First-principles data

LDA predicts that a 2D sheet of ScSbSe2S (remark: doubtful) has a VBM depth below vacuum of 5.08 eV.
PBE gives the (110) zinc-blende BP surface (F-43m) (film thickness 11.3 Å) a CBM depth below vacuum of 5.30 eV.
r2SCAN gives Ni substituting for Co (site 1 of 2) in LiCo2 (P63/mmc) (4.17% Ni) an average DOS within approximately ±0.4 eV of the Fermi level of 0.682 states/eV per atom, a spin polarization near EF of -64.10 %, a net magnetic moment of the simulation cell (spin only) of 39.35 μB and a largest atomic spin magnetic moment of 1.952 μB.
vdW-DF-cx gives the (010) monoclinic GeSn2N4 surface (P2_1/m) (film thickness 8.3 Å) (remark: doubtful: it includes the strain energy of another functional's geometry) a surface energy σ of 1.67 J/m².
HSE06 predicts that the neutral V_Ge defect (site 1 of 5) in trigonal Sn2Ge5Si5 (P3m1) (36-atom host supercell) (remark: doubtful: the step to a band edge, which was taken from another method's bands, may not hold here) has a calculated ε(lowest unoccupied) − ε(highest occupied) of 0.000 eV.
LDA predicts that a sheet of β-InSe (P63/mmc) (3 layers) has a calculated band-gap energy of 0.65 eV. In experiments on InSe (P63/mmc), the band gap is 1.34 eV (as the energy of the lowest free exciton, at 17 K, by optical absorption, on a single crystal).
PBEsol+D3 gives orthorhombic As4S4TeSe (Imm2) (remark: doubtful: it relaxed to a cell whose proportions differ from the given one's by over 8%) a V/N of 23.6 Å³ per atom.
r2SCAN gives the B_C defect (site 7 of 8) in rhombohedral ordered Sn0.125Si0.875C (R3m) (3.12% B doping) a cell parameter a of 3.143 Å, a c lattice constant of 62.14 Å, an average of the 4 shortest interatomic distances from the doping site of 1.949 Å and a lattice volume change on a per-atom basis of 0.671 %.
SevenNet-l3i5 (machine-learned potential) predicts that the N_H defect in tetragonal RhLi4H4 (I4/m) (1 in every 16 substituted) has a substitution energy of 0.47 eV.
WC gives Ge substituting for Sb (site 1 of 2) in a sheet of ScBiSb2Te6 (1 in 4) (remark: doubtful) a work function Φ of 4.94 eV.
PET-OMat-S (machine-learned potential) predicts that Ga6P2NAs3 (P31m) has a formation energy per atom of -0.29 eV atom⁻¹.
PBE gives cubic ordered Ge0.125Sn0.875 (P-43m) an average DOS within approximately ±0.4 eV of the Fermi level of 0.110 states/eV per atom.